Calculated properties

| compound | symmetry | system | expt. | functional | remark | mean electron mass [electron masses] |
|---|---|---|---|---|---|---|
| LuF3 | P-3c1 | +3.6% uniaxial strain along [0001] | - | PBE+D3 | - | 0.48 |
| orthorhombic strontium hafnate | Pnma | - | - | RPBE | - | 0.60 |
| ZnSe | R3m | on the lattice of ZnS | unstrained ZnSe (F-43m): electron mass 0.17 m_e | mBJ | - | 0.20 |
| Li4AsH | I4_1/a | -1.5% [001] uniaxial strain | - | PBEsol | - | 0.30 |
| ScBN2 | Pmma | - | - | vdW-DF | - | 0.37 |
| VInSr2O6 | Fm-3m | applied [110]–[001] shear of +1.5% | - | r2SCAN | doubtful | 2.30 |
| SnTiCa2O6 | P4mm | - | - | PBEsol | doubtful | 0.68 |
| ZnGa6SiN8 | P-42m | - | - | PBEsol | - | 0.19 |
| ordered Ga0.5Al0.5As0.25P0.75 | Fmm2 | +1% [010] uniaxial strain | - | PBEsol+D3(BJ) | - | 0.18 |
| inverse spinel magnesium gallate | Imma | -1.6% [010] uniaxial strain | - | r2SCAN | - | 0.28 |
| LuYO3 | R3c | - | - | PBEsol | - | 0.44 |
| 3C-silicon carbide | - | +0.75% [110] uniaxial strain | unstrained SiC (zincblende, F-43m): electron mass 0.31 m_e | WC | doubtful: the result may have an error that comes from the set-up or the analysis | 0.30 |
| monoclinic hafnium dioxide | - | applied [100]–[010] shear of +3.6% | - | PBE | - | 1.47 |
| Sn2ZrPb3O9 | Pmm2 | +1% isotropic strain within the (001) plane | - | r2SCAN | - | 0.39 |
| ordered Hf0.25Zr0.5Ti0.25O2 | Cmm2 | - | - | PBEsol | doubtful | 1.21 |
| Sc2LuLaO6 | Pm | - | - | mBJ | doubtful | 3.01 |
| Mg3ZnO4 | Cmmm | -1.6% uniaxial strain along [010] | - | PBE+D3(BJ) | - | 0.30 |
| SnZrCs4I12 | R-3m | - | - | rev-vdW-DF2 | - | 0.44 |
| LaScHf2O7 | Immm | C2 order with 67% unlike pairs | - | revPBE | doubtful: the cells may differ in a second way, such as a distortion that only some of them made, so their differences needn't come from the stated change | 4.39 |
| GeSe (germanium monoselenide) | - | two-dimensional structure, +3% in-plane biaxial strain | - | PBEsol | - | 0.26 |
| ordered Ba0.5Sr0.5ZrO3 | P4/mmm | applied [100]–[001] shear of +6.75% | - | PBE | - | 0.47 |
| ordered Hf0.25Zr0.75O2 | Pmm2 | - | - | PBEsol | - | 0.80 |
| SnSi5C6 | P3m1 | - | - | PBE | - | 0.42 |
| MgFBr | P6_3/mmc | -1.2% [1-100] uniaxial strain | - | LAK | - | 0.39 |